Computed values

| Compound | Space group | System | Theory | Volume per atom [Å³/atom] | lab value |
|---|---|---|---|---|---|
| rhombohedral Ga7Sb5As2 | R3m | at a pressure of 2 GPa | HSE | 26 | - |
| tetragonal Nb4Si3GeSe4 | I-42m | - | rVV10 | 19 | - |
| hexagonal Ba2CuAu | P63/mmc | +0.75% [1-100] uniaxial strain | r²SCAN | 38 | - |
| rhombohedral SnHfO3 | R3m | - | r²SCAN | 14 | - |
| tetragonal Hg2Mg2Se3Te | P-4m2 | - | HSE | 29 | - |
| monoclinic CsI2 | C2/m | - | r²SCAN | 56 | - |
| rhombohedral Mg4ZnS3Se2 | R3m | -0.5% isotropic strain within the (0001) plane | PET-OMat-S (machine-learned potential) | 24 | - |
| orthorhombic ZnGa2SnN4 | Pmm2 | - | PET-OMat-S (machine-learned potential) | 13 | - |
| tetragonal LaNiPdAs2 | I-4m2 | +0.5% isotropic strain within the (110) plane | rMS-RPBEl | 18 | - |
| 3R-silver aluminate | - | -1.5% [1-100] uniaxial strain | r²SCAN | 11 | unstrained AgAlO2 (P63/mmc): volume = 11.09 Å³/atom (diffraction) |
| hexagonal ZrRh2 | P63/mmc | - | SevenNet-0 (machine-learned potential) | 17 | - |
| trigonal Sc2HfIr2 | P-3m1 | - | SCAN | 19 | - |